DFT results

According to TASK, orthorhombic barium zinc oxide in Cmcm, orthorhombic (at a pressure of 8 GPa) has a calculated energy band gap of 3.9 eV.

According to hybrid DFT (HSE06), ScMn2Si2 in I4/mmm has a near-Fermi-level density of states (DOS, window half-width ≈ 0.2 eV) of 0.242 states/eV per atom, a spin polarisation of the electronic states near the Fermi level of -23.73 % and a highest spin magnetic moment among all atomic sites of 3.996 μ_B.

At the rigid-ion Morse (force field) level, Sr4SiGeO8 in F222 shows a bulk modulus of 68 GPa.

At the GW (G0W0 from r2SCAN) level, rhombohedral barium carbodiimide in R-3m, rhombohedral (ε<sub>biax</sub> = +1% in the (0001) plane) shows a calculated energy band gap of 4.6 eV.

At the DFT-PBEsol level, orthorhombic Al2 As4 B1 Ga1 in Amm2, orthorhombic shows a heat of formation of -0.1 eV atom⁻¹.

At the DFT (r2SCAN) level, orthorhombic Fr1 Pd1 S2 in Cmcm, orthorhombic shows a V/N of 38 Å³/atom.

At the DFT (r2SCAN) level, tetragonal Al2 Ru4 Ti1 W1 in P4/mmm, tetragonal shows a V/N of 14 Å³/atom.

At the PET-MAD-S 1.6 (machine-learned potential) level, tetragonal Mo3 Ta1 Ti2 in P4/mmm, tetragonal shows a V/N of 16 Å³/atom.

At the MACE-MPA-0 (machine-learned potential) level, tetragonal Ir1 Pd3 Zn4 in P4/mmm, tetragonal shows a VRH shear modulus G of 42.19 GPa, a Young's modulus (Voigt–Reuss–Hill average) of 115.2 GPa, a C<sub>11</sub> of 179.9 GPa, a C<sub>12</sub> of 123.3 GPa, a C<sub>13</sub> of 136.3 GPa and a C<sub>33</sub> of 146.6 GPa.

According to SCAN, cubic Al1 Co1 Cu1 Ti1 in F-43m, cubic (constrained to the TiIrCoAl lattice) has a net magnetic moment μ of 0.3 μB/atom.

At the TM level, Al4PAsSb2 in Amm2 shows an electron band mass of 0.22 m_0.

At the r2SCAN+rVV10 level, orthorhombic Ir2 Mn3 Rh1 Sn3 Ti3 in Imm2, orthorhombic shows a ΔE<sub>mix</sub> vs. F-43m TiMnRhSn and F-43m TiMnIrSn of -0.365 meV per atom.

According to HSE06+D3(BJ), orthorhombic copper monoiodide in Cmme, orthorhombic has a V/N of 29 Å³/atom. In the lab, CuI (F-43m) shows a volume of 29.08 Å³/atom (diffraction).

At the AM05 level, trigonal C3 Hf2 Nb1 in P-3m1, trigonal (uniaxial strain ∥ [0001]: -0.8%) shows a near-Fermi-level density of states (DOS, window half-width ≈ 0.2 eV) of 0.269 states/eV per atom.

According to r2SCAN+D3(BJ), monoclinic Br2 Cl1 Si1 in C2/m, monoclinic has a V/N of 32 Å³/atom.

At the MACE-MPA-0 (machine-learned potential) level, orthorhombic Co2 Cu1 Ge4 Mn1 Sc2 in C222, orthorhombic shows a bulk modulus of 113 GPa.